| formula | space group | system | functional | remark | calculated smallest direct gap [eV] | experiment |
|---|---|---|---|---|---|---|
| ordered Ga₀.₇₅Al₀.₂₅As | Amm2 | at p = 2 GPa | HSE03 | - | 1.298 | Ga0.75Al0.25As (alloy, F-43m): band gap 1.81 eV (film, 300 K, direct, reflectivity) |
| ordered PbS₀.₅Se₀.₅ | R3̄m | - | HSE06 | - | 0.679 | PbS0.5Se0.5 (alloy, Fm-3m): band gap 0.33 eV (300 K) |
| InGaAl2N4 | P3m1 | - | PBE0@PBE | - | 2.971 | - |
| hexagonal InGaO₃ | P6₃/mmc | ε_[0001] = +3%, uniaxial | GW (G0W0@PBE) | - | 2.994 | unstrained InGaO3 (β-Ga2O3 type, C2/m): band gap 3.3 eV (approximate) |
| T2-MgAl₂C₂ | - | -1.2% biaxial strain parallel to (0001) | HSE06@PBE | - | 3.891 | - |
| Al₆MoO₁₂ | R3̄ | - | HSE06 | - | 3.784 | - |
| ordered LiCl₀.₅Br₀.₅ | R3̄m | +0.75% [11̄00]/[0001] shear strain | GW (G0W0@PBE) | - | 7.355 | - |
| InGa3Al4N8 | Cm | +1.5% uniaxial strain along [001] | PBEsol | - | 1.984 | - |
| bismuth telluride | - | two-dimensional structure | PBE | - | 1.169 | - |
| ordered AlP₀.₇₅As₀.₂₅ | Amm2 | ε_[010] = +2.4%, uniaxial | GW (G0W0@PBE) | - | 2.014 | - |
| rhombohedral barium titanate | - | at p = 15 GPa | r2SCAN | - | 2.539 | BaTiO3 (P4mm) at ambient pressure: smallest direct gap 3.05 eV (298 K, optical absorption) |
| AlB₃N₂P₂ | Pmm2 | - | r2SCAN0 | - | 2.745 | - |
| wurtzite AlSb | P63mc | -3% biaxial strain in the (0001) plane | GW (G0W0@PBEsol) | - | 2.080 | AlSb (F-43m): smallest direct gap 2.22 eV (single crystal, 300 K, p-type, electroreflectance) |
| CdS | P63/mmc | at 3 GPa | revPBE | - | 0.788 | CdS (P63mc) at ambient pressure: band gap 2.5 eV |
| ScInH₂F₂ | R3m | with the lattice vectors of ScAuH₂F₂ | LDA | - | 0.881 | - |
| ordered W₀.₅Mo₀.₅S₂ | - | two-dimensional structure | PBE | - | 1.712 | - |
| RbLuSe₂ | R3̄m | ε_[0001] = -3%, uniaxial | PBEsol | - | 2.602 | - |
| chalcopyrite BeSnAs₂ | - | ε_[110] = +1%, uniaxial | PBE0@PBE | - | 1.930 | - |
| Cd2TiSiO6 | Fm-3m | - | PBE | - | 0.684 | - |
| lutetium niobate | P2/c | under biaxial strain of +1.5% in the (001) plane, other dimensions fixed | HSE06@PBE | - | 5.691 | - |
| cubic perovskite lead zirconate | - | optimization started from an orthorhombic Pmmm cell | r2SCAN | - | 2.869 | - |
| ordered MgSn₀.₅Si₀.₅N₂ | I4̄ | - | PBEsol | - | 2.415 | - |
| cubic perovskite potassium germanium iodide | - | - | r2SCAN | - | 0.521 | - |
| GeSiAs₂O | Cc | -1.2% biaxial strain parallel to (100) | HSE06@PBE | doubtful: the step to a band edge, which was taken from another method's bands, may not hold here | 1.510 | - |
| Ba₃TiO₅ | I4/mcm | at p = 16 GPa | PBE | - | 2.559 | - |
| WMoS2Se2 | Cm | - | HSE06@PBE | - | 1.809 | WMoS2Se2 (alloy, P63/mmc): optical gap 1.74 eV (nanostructure, UV-Vis absorbance) |
| anti-CdCl2-type cesium oxide | - | - | HSE06 | - | 2.553 | smallest direct gap 2.2 eV (powder, 4.2 K, optical absorption) |
| hexagonal gallium phosphide | - | +1.5% biaxial strain parallel to (112̄0) | PBE+D3(BJ) | - | 1.321 | GaP (P63mc): band gap 2.19 eV (nanostructure, film, 10 K, photoluminescence excitation) |
| wurtzite zinc selenide | - | - | LDA (VWN) | - | 1.070 | band gap 2.83 eV (wurtzite) |
| GeSi2N4 | Pm | - | GFN1-xTB (tight binding) | - | 4.178 | - |
| gallium antimonide | R3̄m | at p = 2 GPa | HSE06 | - | 1.072 | GaSb (F-43m) at ambient pressure: band gap 0.8 eV (80 K, optical absorption edge) |
| BeIBr | Ima2 | -1.2% biaxial strain parallel to (001) | PBEsol | - | 4.870 | - |